First-principles data

Crystal  Space group  Case  Theory  Remark  Calculated minimum direct energy gap [eV]  observed
TiSiO4  I-4  on the lattice of GeSiO4  r2SCAN meta-GGA  -  5.012  -
PbGa₂O₄  No. 9  -  PBE0@PBE  -  5.637  -
InGaO₃  No. 148  ε_[11̄00] = -0.8%, uniaxial  HSE06 hybrid DFT  -  3.279  unstrained InGaO3 (β-Ga2O3 type, C2/m): band gap 3.3 eV (approximate)
NaBiS2  R-3m  -0.8% biaxial strain in the (0001) plane  DFT-LDA  -  1.538  NaBiS2 (alloy, Fm-3m): band gap 1.4 eV (nanostructure, optical absorption)
Lu₄AlNbO₁₀  No. 9  -  r2SCAN meta-GGA  -  3.947  -
SnGeSSe  No. 11  (001) plane strained biaxially by -1.5%  optB88-vdW  -  0.834  -
stishovite (SiO₂)  No. 136  -  GGA-PBE  -  5.040  optical gap 8.75 eV (single crystal, 290 K, optical absorption threshold)
Sn₃GeSi₂N₈  No. 6  -  GLLB-SC  -  2.639  -
Cs2LiVS4  Fddd  -  GLLB-SC  -  2.737  -
ordered Sn₀.₁₂₅Ge₀.₁₂₅Si₀.₇₅  No. 111  -  GW (G0W0 from PBE)  -  0.552  -
ordered MoSe₀.₅S₁.₅  -  nanosheet, +1.2% uniaxial strain along the shortest lattice vector  HSE06@PBE  -  2.244  -
TiPtS₄  No. 10  -  r2SCAN meta-GGA  -  0.539  -
BaCaZr2O6  Cmmm  -  GGA-PBEsol  -  3.253  -
Cd₇S₅Se₂  No. 119  [001]–[110] shear strain: +1.12%  GGA-PBEsol  -  0.772  -
ScGe₂SbTe₅  No. 156  (0001) plane strained biaxially by -2.4%  HSE06 hybrid DFT  -  0.644  -
ScB₃N₄  No. 38  -  HSE06 hybrid DFT  -  1.786  -
GeSb₂Te₄  No. 160  -  HSE06 hybrid DFT  doubtful: the step to a band edge, which was taken from another method's bands, may not hold here  0.324  -
MoS₂  -  nanosheet  GGA-PBEsol  -  1.830  -
SrSc2HfO6  Imm2  +1.5% biaxial strain in the (001) plane  GGA-PBE  -  3.908  -
In₂GaScN₄  No. 82  (100) plane strained biaxially by +1.6%  GGA-PBEsol  -  1.516  -
CdZn3Se2Te2  Pm  +2.4% biaxial strain in the (001) plane  HSE06@PBE  -  1.391  -
ScInAl₂N₄  No. 156  (101̄0) plane strained biaxially by -3%  HSE06 hybrid DFT  -  2.712  -
CuAu-ordered Al₀.₅Ga₀.₅As  -  -  PBE0@PBE  -  2.465  -
Zn₂SnGeO₆  No. 146  -  r2SCAN meta-GGA  -  2.027  -
ordered Ge₀.₁₈₇₅Si₀.₈₁₂₅  No. 8  ε_[100] = +1%, uniaxial  PBE0@PBE  -  1.773  -
ordered Cd₀.₅Zn₀.₅Te  No. 160  [11̄00]–[112̄0] shear strain: +3.38%  PW91  -  0.685  -
LiZn2InTe4  I-42m  at 0.5 GPa  GGA-PBE  -  1.274  -
InGaAl₄N₆  No. 156  (0001) plane strained biaxially by +0.75%  HSE06@PBE  -  2.655  -
wurtzite GaAs  P63mc  -  GGA-PBEsol  -  0.427  GaAs (F-43m): band gap 1.42 eV (300 K, bulk)
ordered Cd₀.₂₅Zn₀.₇₅O  No. 156  -  HSE06@PBE  -  1.649  Cd0.25Zn0.75O (alloy, P63mc): band gap 2.46 eV (film, near-band-edge luminescence)
h-BN  No. 194  -  WC  -  3.481  BN (hexagonal (h-BN), P63/mmc): smallest direct gap 6.45 eV (film, doped, 300 K, photocurrent excitation spectroscopy)
MgSn₇O₈  No. 160  -  GGA-PBEsol  -  0.430  -